Simulation summary

## LiGe2As3 [Imm2, orthorhombic]
r2SCAN+SOC results
average DOS within approximately ±0.2 eV of the Fermi level: 0.049 states/eV per atom

## LaCuZnGe2 [I-4m2]
vdW-DF-C09 results
average DOS within approximately ±0.2 eV of the Fermi level: 0.433 states/eV per atom

## GaPbBi2 [Fm-3m], on the lattice of GaSnBi2
AM05 results
remark: doubtful
average DOS within approximately ±0.2 eV of the Fermi level: 0.629 states/eV per atom
average Fermi velocity: 9.596 10⁵ m/s

## C15 Ni2Sc, at 5 gigapascals
r2SCAN+rVV10 results
average DOS within approximately ±0.2 eV of the Fermi level: 0.639 states/eV per atom

## GaZnCd4N2 [P-6m2, hexagonal]
PBEsol results
average DOS within approximately ±0.2 eV of the Fermi level: 0.396 states/eV per atom

## FeAl [Pm-3m]
LDA results
average DOS within approximately ±0.2 eV of the Fermi level: 1.190 states/eV per atom
average Fermi velocity: 3.090 10⁵ m/s
spin polarisation of the electronic states near the Fermi level: -55.39 %
largest single-site spin moment (m_max): 0.611 μB
measured: ordered moment = 0 μB (for Fe)

## Ag4PdCu3 [C2/m]
r2SCAN results
average DOS within approximately ±0.2 eV of the Fermi level: 0.259 states/eV per atom

## Au6LaSi2 [P4/mmm, tetragonal]
rev-vdW-DF2+U results
average DOS within approximately ±0.2 eV of the Fermi level: 0.356 states/eV per atom

## SnCu5Si [P4/mmm, tetragonal], -1% [110] uniaxial strain
PBEsol results
average DOS within approximately ±0.2 eV of the Fermi level: 0.286 states/eV per atom
total energy per atom referenced to zero strain: 0.402 meV atom⁻¹
stress along the uniaxial loading direction (positive for tension): -0.903 GPa

## W2MoGe [Ama2, orthorhombic], cell parameters taken from MoCr2Ge
PBEsol results
average DOS within approximately ±0.2 eV of the Fermi level: 0.383 states/eV per atom

## Ni6CuW [P4/mmm, tetragonal]
r2SCAN-L results
average DOS within approximately ±0.2 eV of the Fermi level: 0.767 states/eV per atom

## NaAuTe2 [C2/m]
SOGGA results
average DOS within approximately ±0.2 eV of the Fermi level: 0.184 states/eV per atom
average Fermi velocity: 8.372 10⁵ m/s

## Ni2Ca3Sr2 [C2/m, monoclinic], cell parameters taken from Sr2Ca3Pt2
LDA results
average DOS within approximately ±0.2 eV of the Fermi level: 0.449 states/eV per atom

## BiRuCeO [P4/nmm, tetragonal]
MS1 results
average DOS within approximately ±0.2 eV of the Fermi level: 0.718 states/eV per atom
spin polarisation of the electronic states near the Fermi level: 44.68 %
largest single-site spin moment (m_max): 0.856 μB

## MoWTa2N4 [P3m1, trigonal], at 8 gigapascals
LDA (VWN) results
average DOS within approximately ±0.2 eV of the Fermi level: 0.298 states/eV per atom

## AgSc2 [I4/mmm, tetragonal], cell parameters taken from Sc2Zn
PBEsol results
average DOS within approximately ±0.2 eV of the Fermi level: 1.882 states/eV per atom
average Fermi velocity: 1.930 10⁵ m/s

## D022 niobium trialuminide, -1% (110) biaxial strain
v2-sregTM results
average DOS within approximately ±0.2 eV of the Fermi level: 0.157 states/eV per atom
average Fermi velocity: 2.875 10⁵ m/s

## CuMgO2 [I4mm, tetragonal]
r2SCAN+D3(BJ) results
remark: doubtful
average DOS within approximately ±0.2 eV of the Fermi level: 0.177 states/eV per atom
average Fermi velocity: 6.698 10⁵ m/s

## gamma''-Ni3Nb, biaxially strained by +1.5% in the (001) plane, cell otherwise fixed
WC results
average DOS within approximately ±0.2 eV of the Fermi level: 0.442 states/eV per atom
average Fermi velocity: 3.871 10⁵ m/s

## CrCu2Br6 [R3, rhombohedral], cell parameters taken from Cu2CrCl6
optPBE-vdW results
average DOS within approximately ±0.2 eV of the Fermi level: 0.606 states/eV per atom
spin polarisation of the electronic states near the Fermi level: 62.88 %
largest single-site spin moment (m_max): 2.837 μB

## InSc2S [R3m, rhombohedral], +2.25% shear, axes [0001] and [1-100]
PBEsol results
average DOS within approximately ±0.2 eV of the Fermi level: 0.546 states/eV per atom
average Fermi velocity: 3.599 10⁵ m/s
total energy per atom referenced to zero strain: 1.768 meV atom⁻¹
shear stress: 1.256 GPa

## Hg4Zn2La3 [C2/m, monoclinic], cell parameters taken from La3Zn2In4
vdW-DF3-opt1 results
average DOS within approximately ±0.2 eV of the Fermi level: 0.966 states/eV per atom

## Ni4VMg3 [R-3m, rhombohedral], under uniaxial strain of -2.4% in the [11-20] direction, other dimensions fixed
PBEsol results
average DOS within approximately ±0.2 eV of the Fermi level: 0.795 states/eV per atom
total energy per atom referenced to zero strain: 5.098 meV atom⁻¹
stress along the uniaxial loading direction (positive for tension): -5.253 GPa

## ZnPt2Ge2 [P-3m1, trigonal], at 8 gigapascals
rVV10 results
average DOS within approximately ±0.2 eV of the Fermi level: 0.459 states/eV per atom